Calculated properties

| Compound | Space group | Case | Method | Remark | Result | experiment |
|---|---|---|---|---|---|---|
| HfAgIn | No. 194 | - | r2SCAN | - | density of states within about 0.2 eV of the Fermi energy 0.684 states/eV per atom; Drude ħω_p (rms average over x, y and z) 4.856 eV; in-plane Drude plasma frequency 3.361 eV; Drude plasma energy ħω_p along the c axis 6.940 eV; ρ0λ averaged over transport directions 10.79 10⁻¹⁶ Ω m²; bulk resistivity × MFP, basal plane 21.52 10⁻¹⁶ Ω m² | - |
| MnFe2Ni | No. 139 | (001) biaxial strain, ε = -1% | PBEsol | doubtful | magnetic moment 0.46 Bohr magnetons per atom | - |
| L10 ZnPt | No. 123 | - | MACE-MPA-0 (machine-learned potential) | - | volume 14.6 Å³/atom | volume = 14.40 Å³/atom (diffraction) |
| BeZnSe2 | No. 122 | - | r2SCAN | doubtful: two programs disagree under PBEsol | κL along the c axis at room temperature 16.89 W/m·K | - |